Calculated properties

1. ordered Ga0.5Al0.5N (11-20) surface (#156), 9.4-Å-thick slab: PBEsol electron affinity 3.5 eV
2. 2H-tungsten disulfide, 2D form, 3 ML: HSE06@PBE electron affinity 3.6 eV; vs experiment: WS2 (R3m): electron affinity = 3.62 eV (film, 1 layer, inverse photoemission with UPS)
3. Janus SnSSe, 2D form, 1 ML: HSE06 (remark: doubtful) electron affinity 5.2 eV
4. GaS (gallium(II) sulfide) (#187), 2D form, 1 ML: r²SCAN+D3(BJ) electron affinity 3.6 eV
5. SnO2 (tin dioxide) (#154), (0001) facet, 10.4-Å-thick slab: MS2 electron affinity 5.5 eV; vs experiment: SnO2 (P42/mnm): electron affinity = 4.8 eV
6. ordered GaP0.25As0.75 (11-20) surface (#160), 6.0-Å-thick slab: PBEsol electron affinity 4.7 eV
7. Cd2AsBr (11-20) surface (#156), 4.4-Å-thick slab: PBEsol electron affinity 3.7 eV
8. monoclinic HfO2 (P21/c), (001) surface, 7.9 Å film: HSE06@PBE electron affinity 2.3 eV; vs experiment: HfO2 (phase not stated): electron affinity = 2.7 eV
9. AlGa2N3 (Imm2), (100) surface, 7.9 Å film: PBEsol electron affinity 3.9 eV
10. GaN (gallium nitride), (110) slab, thickness ≈ 10 Å, Al substituted for the outermost Ga: PBEsol electron affinity 3.8 eV
11. SiO2 (silica), (0001) slab, approximately 7 Å thick: PBEsol electron affinity 4.9 eV
12. ordered Cd0.5Zn0.5Se0.5Te0.5 (11-20) surface (#160), 6.5-Å-thick slab: PBEsol electron affinity 3.9 eV
13. Ge2Si (100) surface (#119), hydrogen-terminated film, 8.0 Å thick: SCAN electron affinity 3.3 eV
14. ordered In0.5Al0.5P0.5Sb0.5 (11-20) surface (#160), 4.3-Å-thick slab: PBE electron affinity 3.6 eV
15. Cd5S4Se (Imm2), (100) surface, 8.3 Å film: r2SCAN electron affinity 4.2 eV
16. Ca2NI (11-20) surface (#166), 5.6-Å-thick slab: PBEsol electron affinity 2.6 eV
17. Al3P2As (100) surface (#31), 5.9-Å-thick slab: r²SCAN+D3(BJ) electron affinity 5.1 eV
18. ordered Sr0.5Ca0.5Te (110) surface (#123), 12.9-Å-thick slab: r2SCAN electron affinity 2.6 eV
19. SnZrS4 (#10), 2D form, 3 ML: r²SCAN+rVV10 electron affinity 6.4 eV
20. Si (silicon), (111) facet, hydrogen-terminated film, 6.3 Å thick: LDA electron affinity 3.7 eV
21. MnCdCl4 (#12), 2D form, 2 ML: HSE06 electron affinity 3.4 eV
22. TiS2 (I-42d), (110) surface, 9.6 Å film: revPBE (remark: doubtful: the cells may differ in a second way, such as a distortion that only some of them made, so their differences needn't come from the stated change) electron affinity 5.1 eV
23. In2Ga3As5 (I-4m2), (100) surface, 8.2 Å film: PBE electron affinity 3.8 eV
24. ordered AlP0.75As0.25 (010) surface (#8), 9.8-Å-thick slab: MS2 electron affinity 4.5 eV